First-principles data

With rSCAN, we obtain for WSnTe4 in P3m1 (remark: doubtful: the result may have an error that comes from the set-up or the analysis) an average DOS within approximately ±0.2 eV of the Fermi level of 0.553 states/eV per atom.
Calculations on WMoIrAg in Pmm2 with DFT (PBE) yield an average DOS within approximately ±0.2 eV of the Fermi level of 0.671 states/eV per atom and an average Fermi velocity of 4.004 10⁵ m/s.
With DFT (r2SCAN), we obtain for Si5Ge4Sn in R3m, #160 an average DOS within approximately ±0.2 eV of the Fermi level of 0.067 states/eV per atom.
Calculations on TiWO5 in Amm2, #38 (+1.2% biaxial strain in the (001) plane) with DFT (PBE) (remark: doubtful: the average over energy may be far from the value at the Fermi level itself, and can even change the other way) yield an average DOS within approximately ±0.2 eV of the Fermi level of 0.083 states/eV per atom.
With vdW-DF-cx, we obtain for double perovskite Ba2CoMoO6 (remark: not the ground state) an average DOS within approximately ±0.2 eV of the Fermi level of 0.466 states/eV per atom, a degree of spin polarisation around EF of -99.83 % and a largest atomic spin magnetic moment of 2.598 μ_B. Measurements on it find an ordered moment of 2 μB (for Co, 4 K, neutron diffraction).
Calculations on PdPt3Si4 in Amm2, #38 (+1% uniaxial strain along [010]) with DFT (PBEsol) (remark: doubtful) yield an average DOS within approximately ±0.2 eV of the Fermi level of 0.138 states/eV per atom.
With PW91+SOC, we obtain for delta-HfN an average DOS within approximately ±0.2 eV of the Fermi level of 0.310 states/eV per atom and an average Fermi velocity of 10.47 10⁵ m/s.
Calculations on LiAg2 in P-62m, #189 (-2.4% uniaxial strain along [1-100]) with RPBE (remark: doubtful: the k-mesh, or the interpolation on it, may be too coarse) yield an average DOS within approximately ±0.2 eV of the Fermi level of 0.255 states/eV per atom.
With rSCAN, we obtain for Li2AuGe in F-43m, #216 (+0.8% uniaxial strain along [001]) an average DOS within approximately ±0.2 eV of the Fermi level of 0.247 states/eV per atom and an average Fermi velocity of 10.04 10⁵ m/s.
Calculations on LiPtGa2 in Fm-3m, #225 with DFT-LDA yield an average DOS within approximately ±0.2 eV of the Fermi level of 0.223 states/eV per atom, an average Fermi velocity of 10.79 10⁵ m/s, a G_VRH of 33.71 GPa, a Young's modulus (Voigt–Reuss–Hill average) of 92.76 GPa, a single-crystal elastic constant C11 of 136.6 GPa and a single-crystal elastic constant C12 of 118.5 GPa.
Calculations on Ru2CoNi in P-6m2, #187 with DFT (PBEsol) yield an average DOS within approximately ±0.2 eV of the Fermi level of 1.085 states/eV per atom, a degree of spin polarisation around EF of 6.10 %, a largest atomic spin magnetic moment of 0.916 μ_B, a Drude ħω_p (rms average over x, y and z) of 6.334 eV, an intraband plasma frequency ωp (E ∥ ab) of 7.059 eV and a c-axis Drude plasma frequency of 4.550 eV.
Calculations on Zr2Ti2VN5 in R-3m (-1.6% biaxial strain in the (0001) plane) with DFT-LDA yield an average DOS within approximately ±0.2 eV of the Fermi level of 0.429 states/eV per atom.
With DFT (r2SCAN), we obtain for CdPtAs2 in R3m an average DOS within approximately ±0.2 eV of the Fermi level of 0.498 states/eV per atom and an average Fermi velocity of 6.226 10⁵ m/s.
Calculations on a two-dimensional structure of HfVO4 with DFT (PBEsol) (remark: doubtful: the average over energy may be far from the value at the Fermi level itself, and can even change the other way) yield an average DOS within approximately ±0.2 eV of the Fermi level of 0.654 states/eV per atom.
Calculations on Pt4SiGe3 in Pm, #6 (on the lattice of Ni4SiGe3) with DFT (PBE) yield an average DOS within approximately ±0.2 eV of the Fermi level of 0.211 states/eV per atom.
With DFT (PBEsol), we obtain for HfZr in P-6m2 (-3% biaxial strain in the (0001) plane) an average DOS within approximately ±0.2 eV of the Fermi level of 0.949 states/eV per atom and an avg. in-plane stress (+ = tension) of -5.736 GPa.
With DFT (PBE), we obtain for Ta3NbCN3 in Cm (at 6 GPa) an average DOS within approximately ±0.2 eV of the Fermi level of 0.318 states/eV per atom.
Calculations on L12 TiCo3 in Pm-3m, #221 with DFT-LDA yield an average DOS within approximately ±0.2 eV of the Fermi level of 1.382 states/eV per atom, an average Fermi velocity of 2.339 10⁵ m/s and a largest atomic spin magnetic moment of 0.000 μ_B.
Calculations on MnVC2 in P-6m2, #187 (-3% uniaxial strain along [0001], other dimensions held) with DFT (PBE) yield an average DOS within approximately ±0.2 eV of the Fermi level of 0.433 states/eV per atom and an average Fermi velocity of 2.415 10⁵ m/s.
With RPBE+D3, we obtain for LiZnB2 in P-6m2, #187 (at 6 GPa) an average DOS within approximately ±0.2 eV of the Fermi level of 0.142 states/eV per atom.
Calculations on Nb2PtCu in P4/mmm, #123 (on the lattice of Zr2PtCu) with DFT-LDA yield an average DOS within approximately ±0.2 eV of the Fermi level of 1.313 states/eV per atom and an average Fermi velocity of 2.556 10⁵ m/s.
With DFT (PBE), we obtain for NbMoIrAg in Pmm2, #25 (on the lattice of WMoIrAg) an average DOS within approximately ±0.2 eV of the Fermi level of 0.733 states/eV per atom and an average Fermi velocity of 3.856 10⁵ m/s.
Calculations on δ-TiH2 in Fm-3m with TPSS yield an average DOS within approximately ±0.2 eV of the Fermi level of 0.570 states/eV per atom and an average Fermi velocity of 1.941 10⁵ m/s.
With DFT (PBE), we obtain for B2 NiSi an average DOS within approximately ±0.2 eV of the Fermi level of 0.281 states/eV per atom and an average Fermi velocity of 7.007 10⁵ m/s.